Sr2BN2I (P21/m): calculated and measured properties

### Volume
| source | value | notes |
|---|---|---|
| measured | 23.97 Å³/atom | diffraction |
| r²SCAN | 24.15 Å³/atom | calculated |